At the DFT (r2SCAN) level, BeCd2Zn2Se5 (No. 44) shows an average electron effective mass of 0.14 mₑ.
According to DFT-PBEsol, SrAgI2Br (No. 5) has an average electron effective mass of 0.25 mₑ.
According to PET-OMat-S (machine-learned potential), TiCuAg (I4mm) has an elastic constant C44 of 67.00 GPa and a Poisson's ratio from the Hill-averaged bulk and shear moduli of 0.384.
According to hybrid DFT (HSE06), ZnAl4As4S (No. 160) (+1.6% isotropic strain within the (0001) plane) has a computed smallest valence-to-conduction band gap at the same k-point of 2.271 eV.
At the WC level, NbS (P-6m2) shows an electronic DOS in a window of about ±0.4 eV centered on the Fermi energy of 0.620 states/eV per atom.
According to PET-OMat-S (machine-learned potential), CrTi2SiC4 (No. 156) has an incompressibility of 169 GPa.
According to hybrid DFT (HSE06), NaO3 (No. 44) has an average volume per atom of 12.8 Å³ per atom. Measurements on it find a volume of 13.33 Å³/atom (diffraction).
At the LDA+U level, Sr2Cr3As2O2 (I-4m2) shows a net magnetization of 0.37 Bohr magnetons per atom.
At the LAK level, rhombohedral Ba2BiSbO6 (remark: doubtful: it includes the strain energy of another functional's geometry) shows a formation energy per atom of -2.32 eV per atom.
According to DFT (LDA), Cu2CdSnS2Se2 (C2) (remark: doubtful: it includes the strain energy of another functional's geometry) has a formation energy per atom of -0.41 eV per atom.
According to DFT-PBEsol, Mg2Cd3S5 (No. 8) has an ε_s of 8.3.
According to PET-OMat-S (machine-learned potential), LaZnGa (No. 44) has a formation energy per atom of -0.55 eV per atom.
According to hybrid DFT (HSE06), rock salt ZnS has a computed VBM–CBM gap of 0.73 eV. Experimentally, ZnS (phase not stated) has a band gap of 3.66 eV (300 K, direct).
According to DFT-PBEsol, Tl2SnZn2Te4 (No. 12) has an average volume per atom of 30.2 Å³ per atom.
According to HSE03, Ca6MgCd3In2 (I4mm) (on the lattice of Ca6MgCd3Al2) has a computed VBM–CBM gap of 0.00 eV.
According to PET-OMAD-S (machine-learned potential), Ge3Pb5 (No. 215) has a formation energy per atom of 0.28 eV per atom.
At the hybrid DFT (HSE06) level, Ca2ThS4 (No. 65) (-4.5% axial strain in the [001] direction) shows a computed VBM–CBM gap of 3.26 eV.
According to DFT-PBEsol, CaNbOsGa (No. 216) has a formation energy per atom of -0.04 eV per atom.
At the DFT (r2SCAN) level, Hg2Pb5S4Se3 (No. 160) shows an average volume per atom of 26.2 Å³ per atom.
According to HSE12s, SrIrRhB2 (I-4m2) has an average volume per atom of 16.1 Å³ per atom.
According to DFT-PBEsol, Al6BP7 (No. 160) (remark: without LO-TO splitting) has a top zone-centre optical mode of 704 cm-1.
According to DFT-PBEsol, Ga3AlAs2Sb2 (Pmm2) (+1.6% biaxial strain in the (100) plane, other dimensions held) has a lowest optical phonon frequency at Γ (imaginary shown as negative) of 50.25 cm-1.
At the AM05 level, tI16-B2CO shows an average high-frequency dielectric constant of 5.124, a directionally averaged long-wavelength refractive index of 2.264 and a birefringence (n_e − n_o) of 0.013.
At the hybrid DFT (HSE06) level, WTaNbMo3 (No. 35) shows an electronic DOS in a window of about ±0.2 eV centered on the Fermi energy of 0.413 states/eV per atom.
According to PET-MAD-S 1.6 (machine-learned potential), Cd2SSe (No. 115) has a formation energy per atom of -0.79 eV per atom.
According to hybrid DFT (HSE06), CuAuHgSiSe4 (No. 82) has a formation energy per atom of -0.31 eV per atom.
According to DFT (r2SCAN), SrMn2Cl6 (No. 162) has a harmonic mean of the directional hole effective masses of 2.117 mₑ.
According to DFT-PBEsol, ScTaO4 (C2/m) has a lowest optical phonon frequency at Γ (imaginary shown as negative) of 69.52 cm-1, an average high-frequency dielectric constant of 4.399 and a directionally averaged long-wavelength refractive index of 2.097.
According to DFT (r2SCAN), Zr8Sn3Ge (No. 107) has a density of 7.186 g/cc, a ⟨d_NN⟩ of 2.901 Å, an a-axis length of 5.791 Å, a unit-cell edge length c of 15.97 Å, an avg. distance from Ge to its 9 NNs of 2.943 Å and an avg. distance from Sn to its 9 NNs of 2.994 Å.
According to DFT-PBEsol, HfScCu (No. 129) (constrained to the HfTiCu lattice) (remark: doubtful: two programs disagree under PBEsol) has a net magnetization of 0.20 Bohr magnetons per atom.
At the MACE-MPA-0 (machine-learned potential) level, Mg3AlGaSe6 (No. 160) shows an elastic constant C44 of 10.47 GPa, a Poisson's ratio from the Hill-averaged bulk and shear moduli of 0.338, an isotropic aggregate V_P of 3.877 km/s, a S-wave velocity of the polycrystalline material of 1.919 km/s and an elastic Debye temperature θ_D of 218.4 K.
At the DFT (r2SCAN) level, CdHgZn6S8 (P3m1) shows a harmonic mean of the directional hole effective masses of 0.544 mₑ.